Simulation summary

vdW-DF-cx predicts that the Pt$_\text{Ti}$ defect (site 2 of 2) in Ti$_{3}$NiS$_{6}$ (space group No. 148) (Pt doping level: 8.33%) has a density of electronic states g(E) within roughly 0.4 eV on either side of the Fermi level of 0.525 states/eV per atom.

EAM (force field) predicts that Ti$_{7}$Fe$_{6}$ (space group No. 166) has an atomic volume of 14.4 Å³ per atom.

SCAN gives the Ir$_\text{S}$ defect in gallium monosulfide (space group No. 166) (1 in every 14 substituted) a calculated largest eigenvalue gap in the neighborhood of the Fermi level of 1.381 eV and a calculated gap between the highest occupied and lowest unoccupied levels of 0.000 eV. Measurements on GaS (3-layer polytype, R-3m) find a band gap of 2.55 eV (film, room-temperature photoluminescence).

rVV10 gives YInSe$_{3}$ (space group No. 156) a conduction-band effective mass of 0.18 m_0.